PBE gives antiperovskite InLa3N a density of states within about 0.4 eV of the Fermi level of 0.573 states/eV per atom.
PBE gives Nb (niobium metal) a density of states within about 0.4 eV of the Fermi level of 1.395 states/eV per atom.
PBEsol predicts that Li in Fm-3m has a density of states within about 0.4 eV of the Fermi level of 0.476 states/eV per atom, a Drude plasma energy (mean over directions) of 6.642 eV, a resistivity times mean free path, ρλ (mean over directions) of 9.386 10⁻¹⁶ Ω m² and an energy relative to the bcc structure of 1.18 meV/atom. In the lab, Li (Im-3m) shows a plasma energy of 6.4 eV (by fitting optical data).
PBEsol gives cubic TaZr3C4 in No. 221 a density of states within about 0.4 eV of the Fermi level of 0.221 states/eV per atom, a shear modulus (Hill average) of 190.7 GPa, a Young's modulus (Hill average) of 460.5 GPa, a highest zone-centre vibration of the computed cell of 570.7 cm⁻¹, a Poisson's ratio (Hill average) of 0.208 and a longitudinal speed of sound in a polycrystal of 7.778 km/s.
LDA predicts that cubic Hf4C3N in No. 221 (remark: doubtful) has a density of states within about 0.4 eV of the Fermi level of 0.180 states/eV per atom.
PBE gives CuPd3 in Pm-3m a density of states within about 0.4 eV of the Fermi level of 0.921 states/eV per atom.
WC predicts that Mg3Cd in P63/mmc (remark: doubtful: the k-mesh, or the interpolation on it, may be too coarse) has a density of states within about 0.4 eV of the Fermi level of 0.323 states/eV per atom.
PBE gives tetragonal AuAg in No. 123 a density of states within about 0.4 eV of the Fermi level of 0.276 states/eV per atom and an energy of mixing from Au and Ag in the Fm-3m structure of -61.70 meV/atom.
PW91 gives cubic WV in No. 221 a density of states within about 0.4 eV of the Fermi level of 0.806 states/eV per atom and an energy of mixing from V and W in the Im-3m structure of -80.61 meV/atom.
PBE gives MgBe7 in P-6m2 (remark: doubtful) a density of states within about 0.4 eV of the Fermi level of 0.100 states/eV per atom.
r2SCAN predicts that B1 yttrium arsenide (remark: doubtful) has a density of states within about 0.4 eV of the Fermi level of 0.074 states/eV per atom.
PBE+D3(BJ) gives In4As3N in P-43m (remark: doubtful) a density of states within about 0.4 eV of the Fermi level of 0.117 states/eV per atom.